Relaxed structures from a DFT study of Pd on W's site in WS2 (P63/mmc)

They can include metastable forms and reference structures, such as a clean host or a free molecule. Learned potentials proposed many of the starting structures, and made any amorphous part.

A periodic cell (PdS36W17, charge +2), relaxed in DD-RSH-CAM with forces of up to 0.12 eV/Å left:
54
Lattice="9.5115 0 0 4.7557 8.2372 0 0 0 12.4942" pbc="T T T"
S 9.483 3.877 1.427
S 7.928 6.466 1.518
S 11.117 6.47 1.533
S 1.647 0.89 1.61
S 4.771 0.906 1.557
S 7.937 0.975 1.643
S 3.145 3.645 1.561
S 6.326 3.665 1.55
S 4.755 6.435 1.592
W 7.916 4.642 3.047
W 11.034 4.619 3.042
W 3.204 1.794 3.129
W 6.296 1.837 3.139
W 4.742 4.569 3.111
W 6.402 7.288 3.148
W 9.522 7.321 3.108
W 12.64 7.324 3.136
Pd 9.558 1.423 3.279
S 3.113 3.668 4.628
S 6.357 3.686 4.642
S 9.495 3.688 4.571
S 4.769 0.891 4.697
S 7.847 0.892 4.725
S 4.749 6.396 4.676
S 7.968 6.381 4.688
S 11.079 6.386 4.664
S 1.744 0.813 4.755
S 3.173 1.838 7.826
S 6.338 1.836 7.826
S 9.512 1.839 7.82
S 4.755 4.583 7.826
S 7.926 4.581 7.82
S 11.092 4.581 7.82
S 6.339 7.324 7.824
S 9.508 7.331 7.823
S 12.682 7.329 7.823
W 1.589 0.927 9.369
W 4.761 0.928 9.373
W 7.933 0.929 9.368
W 3.174 3.674 9.372
W 6.347 3.674 9.37
W 9.515 3.675 9.369
W 4.761 6.42 9.373
W 7.93 6.416 9.368
W 11.099 6.419 9.366
S 3.166 1.837 10.918
S 6.343 1.838 10.918
S 9.51 1.839 10.915
S 4.753 4.583 10.917
S 7.925 4.585 10.916
S 11.092 4.587 10.914
S 6.341 7.331 10.916
S 9.509 7.327 10.914
S 12.678 7.332 10.915

A periodic cell (PdS36W17, charge -4), relaxed in DD-RSH-CAM:
54
Lattice="9.5115 0 0 4.7557 8.2372 0 0 0 12.4942" pbc="T T T"
S 4.77 0.887 1.489
S 7.957 6.4 1.547
S 11.064 6.403 1.544
S 1.691 0.89 1.595
S 7.833 0.91 1.602
S 3.159 3.659 1.582
S 6.335 3.678 1.577
S 9.499 3.727 1.556
S 4.757 6.419 1.595
Pd 9.504 1.198 3.15
W 3.289 1.806 3.123
W 6.217 1.839 3.128
W 4.747 4.582 3.123
W 7.925 4.609 3.112
W 11.079 4.613 3.112
W 6.437 7.258 3.129
W 9.507 7.33 3.123
W 12.586 7.256 3.13
S 1.704 0.875 4.668
S 7.813 0.9 4.678
S 3.149 3.663 4.657
S 6.344 3.684 4.661
S 9.503 3.695 4.656
S 4.757 6.413 4.663
S 7.964 6.389 4.695
S 11.06 6.39 4.7
S 4.765 0.887 4.76
S 3.175 1.836 7.82
S 6.334 1.807 7.795
S 9.518 1.835 7.81
S 4.772 4.576 7.81
S 7.916 4.572 7.818
S 11.087 4.573 7.806
S 6.332 7.316 7.82
S 9.516 7.311 7.804
S 12.673 7.332 7.808
W 1.592 0.916 9.365
W 4.768 0.895 9.369
W 7.924 0.933 9.372
W 6.34 3.619 9.372
W 3.177 3.684 9.369
W 9.513 3.664 9.371
W 4.749 6.411 9.371
W 7.932 6.417 9.373
W 11.092 6.401 9.369
S 3.174 1.837 10.918
S 6.331 1.812 10.95
S 9.524 1.833 10.928
S 4.77 4.578 10.932
S 7.916 4.571 10.922
S 11.091 4.575 10.929
S 6.332 7.322 10.922
S 9.521 7.314 10.938
S 12.671 7.33 10.928

A periodic cell (PdS36W17, charge -4), relaxed in DD-RSH-CAM with forces of up to 0.13 eV/Å left:
54
Lattice="9.5115 0 0 4.7557 8.2372 0 0 0 12.4942" pbc="T T T"
S 4.766 0.886 1.501
S 1.689 0.892 1.592
S 7.833 0.913 1.597
S 3.162 3.664 1.582
S 6.333 3.68 1.577
S 9.497 3.716 1.555
S 4.758 6.421 1.592
S 7.956 6.394 1.554
S 11.069 6.393 1.555
Pd 9.504 1.209 3.14
W 3.282 1.82 3.126
W 6.22 1.846 3.127
W 4.748 4.584 3.122
W 7.917 4.599 3.116
W 11.082 4.594 3.118
W 6.434 7.268 3.127
W 9.506 7.321 3.123
W 12.596 7.267 3.126
S 1.7 0.881 4.671
S 7.82 0.905 4.667
S 3.158 3.667 4.661
S 6.337 3.685 4.665
S 9.499 3.695 4.665
S 4.758 6.417 4.66
S 7.96 6.385 4.69
S 11.066 6.382 4.689
S 4.762 0.883 4.75
S 3.18 1.833 7.824
S 6.334 1.776 7.781
S 9.5 1.837 7.82
S 4.774 4.584 7.833
S 7.898 4.589 7.846
S 11.092 4.566 7.817
S 6.338 7.347 7.819
S 9.525 7.312 7.81
S 12.679 7.319 7.819
W 1.588 0.933 9.369
W 4.775 0.896 9.372
W 7.908 0.908 9.371
W 6.338 3.543 9.37
W 3.178 3.664 9.369
W 9.506 3.667 9.371
W 11.102 6.402 9.371
W 4.769 6.452 9.37
W 7.936 6.476 9.371
S 3.177 1.834 10.916
S 9.503 1.836 10.92
S 4.774 4.583 10.906
S 7.897 4.587 10.895
S 11.093 4.565 10.922
S 6.337 7.349 10.921
S 9.526 7.31 10.932
S 12.68 7.318 10.921
S 6.335 1.776 10.963

A periodic cell (PdS36W17, charge -2, net moment 2 μB), relaxed in DD-RSH-CAM:
54
Lattice="9.5115 0 0 4.7557 8.2372 0 0 0 12.4942" pbc="T T T"
S 4.78 0.874 1.497
S 11.08 6.418 1.543
S 1.71 0.864 1.57
S 7.851 0.927 1.594
S 3.125 3.642 1.601
S 6.326 3.679 1.58
S 9.503 3.729 1.564
S 4.752 6.411 1.593
S 7.956 6.39 1.554
Pd 9.531 1.261 3.126
W 3.283 1.77 3.123
W 6.226 1.843 3.126
W 4.731 4.571 3.123
W 7.902 4.593 3.123
W 11.042 4.639 3.122
W 6.425 7.258 3.125
W 9.52 7.319 3.124
W 12.609 7.283 3.124
S 3.124 3.643 4.645
S 1.708 0.863 4.677
S 7.849 0.926 4.655
S 6.326 3.681 4.667
S 9.505 3.724 4.68
S 4.751 6.41 4.656
S 7.957 6.389 4.693
S 11.08 6.416 4.703
S 4.775 0.872 4.752
S 3.17 1.827 7.819
S 6.34 1.827 7.82
S 9.51 1.828 7.816
S 4.753 4.573 7.816
S 7.926 4.57 7.816
S 11.092 4.571 7.815
S 6.338 7.316 7.819
S 9.51 7.317 7.819
S 12.679 7.319 7.817
W 1.587 0.915 9.37
W 4.759 0.915 9.372
W 7.931 0.916 9.371
W 3.171 3.662 9.37
W 6.343 3.663 9.371
W 9.514 3.661 9.371
W 4.757 6.406 9.37
W 7.929 6.404 9.371
W 11.099 6.404 9.37
S 3.168 1.827 10.922
S 6.341 1.827 10.924
S 9.511 1.827 10.925
S 4.752 4.573 10.924
S 7.926 4.57 10.925
S 11.093 4.571 10.926
S 6.338 7.317 10.922
S 9.511 7.315 10.922
S 12.679 7.318 10.923

A periodic cell (PdS36W17, charge -2), relaxed in DD-RSH-CAM:
54
Lattice="9.5115 0 0 4.7557 8.2372 0 0 0 12.4942" pbc="T T T"
S 4.765 0.885 1.508
S 7.963 6.384 1.549
S 1.704 0.879 1.592
S 7.821 0.911 1.596
S 3.172 3.672 1.577
S 6.326 3.688 1.573
S 9.482 3.696 1.559
S 4.757 6.439 1.589
S 11.069 6.362 1.578
Pd 9.507 1.236 3.124
W 3.275 1.837 3.124
W 6.224 1.859 3.125
W 11.094 4.546 3.125
W 4.75 4.594 3.123
W 7.9 4.597 3.122
W 6.449 7.283 3.123
W 9.501 7.309 3.123
W 12.597 7.294 3.123
S 7.821 0.912 4.649
S 1.703 0.878 4.656
S 4.761 0.881 4.74
S 3.173 3.672 4.672
S 6.327 3.689 4.672
S 9.483 3.692 4.686
S 4.758 6.439 4.657
S 7.963 6.383 4.697
S 11.069 6.362 4.668
S 3.17 1.828 7.821
S 6.34 1.828 7.821
S 9.51 1.828 7.817
S 4.753 4.575 7.818
S 7.927 4.571 7.816
S 11.093 4.571 7.815
S 6.339 7.317 7.82
S 9.511 7.318 7.819
S 12.679 7.319 7.819
W 1.588 0.916 9.37
W 4.759 0.916 9.372
W 7.931 0.916 9.371
W 3.171 3.663 9.371
W 6.345 3.664 9.371
W 9.514 3.662 9.371
W 4.758 6.408 9.371
W 7.929 6.403 9.37
W 11.1 6.403 9.372
S 3.168 1.827 10.922
S 6.341 1.827 10.922
S 9.511 1.827 10.924
S 4.754 4.574 10.923
S 7.926 4.571 10.925
S 11.092 4.57 10.926
S 6.34 7.317 10.921
S 9.51 7.315 10.922
S 12.68 7.318 10.923

A periodic cell (PdS36W17), relaxed in DD-RSH-CAM with forces of up to 0.20 eV/Å left:
54
Lattice="9.5115 0 0 4.7557 8.2372 0 0 0 12.4942" pbc="T T T"
S 1.733 0.845 1.497
S 4.762 0.884 1.517
S 7.798 0.878 1.498
S 7.968 6.371 1.548
S 3.144 3.682 1.591
S 6.357 3.692 1.59
S 4.758 6.415 1.556
S 11.065 6.363 1.565
S 9.491 3.645 1.666
Pd 9.513 1.344 2.957
W 3.236 1.823 3.097
W 6.265 1.838 3.096
W 4.747 4.591 3.118
W 6.419 7.302 3.083
W 9.512 7.313 3.12
W 12.62 7.314 3.086
W 7.921 4.622 3.18
W 11.071 4.598 3.176
S 1.637 0.919 4.596
S 7.902 0.958 4.583
S 4.758 6.453 4.633
S 4.761 0.896 4.69
S 3.172 3.662 4.671
S 6.327 3.669 4.676
S 11.102 6.441 4.686
S 7.933 6.453 4.704
S 9.489 3.833 4.791
S 3.17 1.838 7.805
S 6.342 1.839 7.805
S 9.512 1.838 7.805
S 4.755 4.586 7.804
S 7.925 4.584 7.804
S 11.097 4.584 7.803
S 6.34 7.331 7.806
S 9.512 7.33 7.805
S 12.682 7.332 7.804
W 1.589 0.928 9.357
W 4.761 0.928 9.355
W 7.932 0.928 9.357
W 3.175 3.675 9.355
W 6.345 3.675 9.355
W 9.516 3.674 9.353
W 4.76 6.42 9.355
W 7.931 6.418 9.354
W 11.102 6.418 9.354
S 3.172 1.84 10.905
S 6.34 1.84 10.905
S 9.512 1.84 10.908
S 4.755 4.585 10.906
S 7.928 4.583 10.906
S 11.095 4.583 10.906
S 6.342 7.328 10.905
S 9.512 7.327 10.903
S 12.681 7.329 10.905

A periodic cell (PdS36W17, charge -1, net moment 3 μB), relaxed in DD-RSH-CAM:
54
Lattice="9.5115 0 0 4.7557 8.2372 0 0 0 12.4942" pbc="T T T"
S 4.762 0.882 1.535
S 1.672 0.87 1.565
S 7.853 0.899 1.569
S 3.142 3.648 1.593
S 6.355 3.661 1.591
S 9.501 3.747 1.557
S 4.754 6.392 1.584
S 7.943 6.409 1.552
S 11.082 6.414 1.55
Pd 9.503 1.312 3.121
W 3.229 1.792 3.123
W 6.271 1.812 3.124
W 4.745 4.562 3.124
W 7.946 4.618 3.125
W 11.058 4.622 3.124
W 6.395 7.265 3.124
W 9.511 7.313 3.124
W 12.628 7.274 3.123
S 1.669 0.872 4.679
S 4.761 0.882 4.712
S 7.854 0.9 4.675
S 3.142 3.648 4.655
S 6.354 3.66 4.658
S 9.502 3.751 4.695
S 4.754 6.392 4.664
S 7.943 6.41 4.696
S 11.083 6.414 4.697
S 3.169 1.826 7.82
S 6.34 1.826 7.82
S 9.51 1.827 7.818
S 4.754 4.571 7.819
S 7.925 4.57 7.818
S 11.093 4.57 7.817
S 6.339 7.316 7.82
S 9.51 7.316 7.821
S 12.681 7.317 7.819
W 1.587 0.915 9.37
W 4.759 0.914 9.371
W 7.931 0.915 9.371
W 3.173 3.661 9.37
W 6.344 3.661 9.371
W 9.514 3.661 9.371
W 4.758 6.405 9.371
W 7.929 6.404 9.371
W 11.1 6.404 9.37
S 3.169 1.826 10.921
S 6.341 1.825 10.922
S 9.511 1.826 10.923
S 4.754 4.571 10.923
S 7.926 4.57 10.923
S 11.094 4.571 10.923
S 6.339 7.316 10.921
S 9.511 7.315 10.92
S 12.68 7.316 10.921

A periodic cell (PdS36W17, charge -1, net moment 1 μB), relaxed in DD-RSH-CAM with forces of up to 0.12 eV/Å left:
54
Lattice="9.5115 0 0 4.7557 8.2372 0 0 0 12.4942" pbc="T T T"
S 4.774 0.879 1.522
S 7.96 6.378 1.546
S 1.724 0.846 1.565
S 7.852 0.923 1.601
S 3.141 3.656 1.592
S 6.313 3.685 1.57
S 9.493 3.717 1.566
S 4.752 6.431 1.592
S 11.077 6.388 1.566
Pd 9.546 1.267 3.12
W 3.262 1.804 3.123
W 6.243 1.868 3.125
W 4.734 4.583 3.124
W 7.873 4.584 3.126
W 11.046 4.59 3.126
W 6.446 7.275 3.122
W 9.511 7.302 3.124
W 12.604 7.309 3.122
S 7.855 0.924 4.641
S 1.72 0.848 4.678
S 4.771 0.877 4.726
S 3.142 3.655 4.657
S 6.311 3.684 4.68
S 9.494 3.721 4.689
S 4.752 6.432 4.654
S 7.959 6.381 4.703
S 11.079 6.39 4.681
S 3.169 1.827 7.822
S 6.339 1.827 7.822
S 9.51 1.827 7.818
S 4.752 4.574 7.819
S 7.924 4.571 7.819
S 11.093 4.571 7.818
S 6.338 7.317 7.821
S 9.511 7.317 7.821
S 12.679 7.318 7.82
W 1.587 0.915 9.37
W 4.758 0.915 9.372
W 7.93 0.916 9.371
W 3.171 3.662 9.37
W 6.343 3.663 9.371
W 9.514 3.661 9.37
W 4.757 6.407 9.37
W 7.928 6.404 9.37
W 11.1 6.404 9.371
S 3.168 1.826 10.92
S 6.34 1.826 10.921
S 9.51 1.827 10.922
S 4.752 4.573 10.921
S 7.925 4.57 10.922
S 11.093 4.57 10.923
S 6.339 7.317 10.92
S 9.511 7.315 10.92
S 12.679 7.318 10.921
